[r2SCAN+rVV10] Pt₃BrCl₅ (No. 1): E_f = -0.52 eV atom⁻¹
[r²SCAN] CaCu2P2 (I4/mmm): E_f = -0.65 eV atom⁻¹
[r2SCAN+U] Mn₃Li₂SbO₈ (No. 12): E_f = -2.02 eV atom⁻¹
[GGA-PBE] rutile NiF2 (P42/mnm): E_f = -1.71 eV atom⁻¹ [measured: formation enthalpy = -651.4 kJ/mol (298 K)]
[r2SCAN+U+rVV10] β-FeSO₄: E_f = -1.63 eV atom⁻¹ [measured: FeSO4 (phase not stated): formation enthalpy = -928.4 kJ/mol (298 K)]
[r2SCAN+rVV10] AuAgCs₂Cl₆ (No. 123): E_f = -1.36 eV atom⁻¹
[r2SCAN+rVV10] Hg₂SrF₆ (No. 71): E_f = -2.52 eV atom⁻¹
[r²SCAN] Sc2NiAs (P21/m): E_f = -0.97 eV atom⁻¹
[r²SCAN] Os₂SrP₂ (No. 139): E_f = -0.76 eV atom⁻¹
[GGA-PBE] double perovskite TiMnLa₂O₆: E_f = -2.96 eV atom⁻¹
[r²SCAN] TaCaN₂ (No. 166): E_f = -1.43 eV atom⁻¹ [measured: formation enthalpy = -643.7 kJ/mol (powder, high-temperature oxide melt drop solution calorimetry)]
[r²SCAN] CrTe2 (R-3m): E_f = -0.35 eV atom⁻¹
[r²SCAN] Sr2MgWO6 (P21/c): E_f = -3.02 eV atom⁻¹
[r²SCAN] Ga₃Ir₂Y (No. 191): E_f = -0.69 eV atom⁻¹
[rev-vdW-DF2] SnO (No. 161): E_f = -1.31 eV atom⁻¹ [measured: SnO (tetragonal, P4/nmm): formation enthalpy = -280.71 kJ/mol (298 K)]
[r2SCAN+rVV10] HgCsCl₃ (No. 62): E_f = -1.50 eV atom⁻¹